Computed values

r²SCAN predicts that D03 Fe3Co (Fm-3m) has a formation enthalpy of -0.11 eV atom⁻¹.
r²SCAN+rVV10 predicts that the chalcopyrite-type ZnSnP2(001) surface (remark: may be polar) has a surface formation energy of 1.20 J/m².
r²SCAN predicts that the Fe4Al3Si(001) surface (P-1, No. 2) has an E_vac − EF of 4.26 eV.
r²SCAN gives Zr2Co3Ga (P63/mmc, No. 194) a D_calc of 8.09 g/cc, an energy relative to the most stable decomposition products of 45 meV per atom, an energy of cohesion of 5.07 eV atom⁻¹ and an electronic DOS g(EF) of 0.47 per eV per atom.
HSE predicts that DyAsTe (Pnma) (remark: 4f levels left out) has a calculated bandgap energy of 0.59 eV.
the study of a defect (r²SCAN, against HSE06's band edges) gives interstitial Cd in delafossite CuAlO2 (R-3m) a defect formation energy at mid-gap under the most favorable growth conditions of 5.65 eV and a ΔEf of the interstitial (EF at mid-gap, μ of the pure element) of 4.89 eV.
r²SCAN+rVV10 predicts that Zr10Sn5Bi3 (P-62m, No. 189) has a compression modulus of 111 GPa.
r²SCAN+D4 gives Zr2Se3S3 (Pm) a formation enthalpy of -1.31 eV atom⁻¹.
an optimally tuned hybrid with spin-orbit coupling gives AgCdInS3 (Cm) a calculated bandgap energy of 1.61 eV.
r²SCAN+rVV10 gives NbW (Cmmm, No. 65) a D_calc of 13.83 g/cc, an energy relative to the most stable decomposition products of 18 meV per atom, an energy of cohesion of 7.62 eV atom⁻¹ and an electronic DOS g(EF) of 0.59 per eV per atom.
r²SCAN+rVV10 gives MgRuSb (F-43m, No. 216) a D_calc of 6.96 g/cc, an energy relative to the most stable decomposition products of 209 meV per atom, an energy of cohesion of 3.91 eV atom⁻¹ and an electronic DOS g(EF) of 0.61 per eV per atom.
an estimate of Ce³⁺'s light (r²SCAN+U ΔSCF and a learned potential's force constants) gives Ba3Sc2F12 (P4/mbm, No. 127) an estimated Stokes shift of the Ce³⁺ emission of 0.14 eV and an est. emission FWHM per band (Ce³⁺ doublet, 300 K) of 151 meV.